Computed values

formula  space group  system  theory  remark  result  expt.
hexagonal SnSSe  P-6m2, No. 187  -  PBE+D3(BJ)  -  D_calc 5.563 g/cc; mean nearest-neighbour (NN) spacing 2.726 Å; cell length a 3.722 Å; c lattice constant 11.43 Å; average Sn-site bond length (6 nearest neighbors) 2.726 Å  -
rhombohedral lead hexafluorosilicate  R-3, No. 148  under biaxial strain of +1% in the (10-10) plane, other dimensions fixed  DFT-PBEsol  -  conduction-band effective mass 0.86 m_0  -
zirconium(IV) sulfide  -  2D slab  HSE06@PBE  -  theoretical VBM–CBM gap 2.21 eV  -
vanadium diselenide  -  2D slab  DFT-PBE  -  net magnetization 0.33 Bohr magnetons per atom  -
trigonal ordered ZnSe0.5Te0.5  P3m1, No. 156  (0001) in-plane biaxial strain of +1%  PET-OMat-S+D3(BJ) (machine-learned potential)  without LO-TO splitting  ω_max(Γ) 211 cm⁻¹  -
tetragonal BVO  P-4m2, No. 115  -  WC  -  theoretical VBM–CBM gap 0.00 eV  -
tetragonal BaPbHf2O6  P4/mmm, No. 123  (001) in-plane biaxial strain of +1.6%  DFT-PBEsol  -  conduction-band effective mass 0.42 m_0  -
tetragonal Ca2SnPBr3  P4/mmm, No. 123  +1.5% [100] uniaxial strain  AM05  -  theoretical VBM–CBM gap 0.00 eV  -
ZnTa2O6  P42/mnm  -  DFT-PBE  -  hole effective mass mh* harmonically averaged over directions 1.958 m_0  -
rhombohedral PbBeS2  R-3m, No. 166  -  AM05  -  E_f -0.34 eV/atom  -
orthorhombic ordered Hf0.75Zr0.25O2  Amm2, No. 38  (001) in-plane biaxial strain of -0.75%  GLLB-SC  doubtful: the result may have an error that comes from the set-up or the analysis  theoretical VBM–CBM gap 7.66 eV  -
dolomite-type CaB2SnO6  -  (10-10) in-plane biaxial strain of -1.5%  DFT-PBE  -  conduction-band effective mass 0.72 m_0  -
monoclinic Mg2C2O3Se3  C2, No. 5  in the Mg2C2O3S3 lattice  DFT-PBE  -  hole effective mass mh* harmonically averaged over directions 0.902 m_0  -
Nb3CN2  P-6m2  -4.5% biaxial strain in the (0001) plane  DFT-PBE  -  lattice strain perpendicular to the (0001) planes 1.613 %  -
CdAs2SnS6  -  2D slab, in the CdP2SnS6 lattice  optB88-vdW  -  ionization energy 6.05 eV  -
orthorhombic NaAgH2S2  Pccm, No. 49  -  PET-OMat-S (machine-learned potential)  -  lowest zone-centre optic mode frequency (negative when imaginary) -26.27 cm⁻¹  -
hexagonal PbGe  P6_3mc, No. 186  -  DFT-PBE  -  incompressibility 37 GPa  -
L10 MnGa  -  -  DFT-PBEsol  -  volume 12.9 Å^3/atom  -
CaZnAsI  Pmm2  -  WC  doubtful  hole effective mass mh* harmonically averaged over directions 1.717 m_0  -
tetragonal GaBP2  P-4m2, No. 115  Pmm2 configuration, 33% heteroatomic pairs  PET-OMat-S (machine-learned potential)  -  volume 15.9 Å^3/atom  -
monoclinic ordered Ge1.5Si1.5N4  Pm, No. 6  -  DFT (r2SCAN)  -  theoretical lowest direct bandgap 3.497 eV  -
hexagonal Mo3C2  P6_3/mmc, No. 194  -  PET-MAD-S 1.6 (machine-learned potential)  -  volume 12.2 Å^3/atom  -
Al2BN3  -  2D slab, isotropic in-plane strain of +2%  PBE+D3  -  lowest zone-centre optic mode frequency (negative when imaginary) 217.8 cm⁻¹  -
hexagonal WPF  P-6m2, No. 187  -  LDA (VWN)  -  D(E) averaged from about 0.2 eV below to about 0.2 eV above EF 0.898 states/eV per atom  -
hexagonal tungsten disulphide  P6_3mc, No. 186  -  rev-vdW-DF2  -  volume 17.7 Å^3/atom  WS2 (R3m): volume 17.74 Å³/atom (diffraction)
TaMo2  Fmmm  -  PET-MAD-S 1.6 (machine-learned potential)  -  Voigt–Reuss–Hill shear modulus 85.52 GPa; Young's modulus (Voigt–Reuss–Hill average) 220.4 GPa; isotropic Poisson ratio (VRH) 0.288; aggregate compressional wave velocity VP 4.781 km/s; speed of sound (shear waves, polycrystal) 2.607 km/s; Debye temperature from elastic constants 340.7 K  -
monoclinic In2GeSiO7  Cm, No. 8  (010) in-plane biaxial strain of +2.4%  DFT-PBE  -  conduction-band effective mass 0.28 m_0  -
Mn3Fe3Sn2N2  P-4m2  -  DFT-PBE  -  net magnetization 1.10 Bohr magnetons per atom  -
orthorhombic FeCo2Ni4Ag  Pmm2, No. 25  -  DFT-PBEsol  -  net magnetization 1.01 Bohr magnetons per atom  -
monoclinic Sn2OF2  C2/m, No. 12  -  r2SCAN+rVV10  -  conduction-band effective mass 0.78 m_0  -
trigonal FePtNi  P3m1, No. 156  (0001) in-plane biaxial strain of +1%  EAM (force field)  -  volume 12.3 Å^3/atom  -
orthorhombic AgInAsCl  I2_12_12_1, No. 24  (001) in-plane biaxial strain of -1.5%  DFT-PBEsol  -  maximum distance from Cl to its first-shell neighbors 2.774 Å  -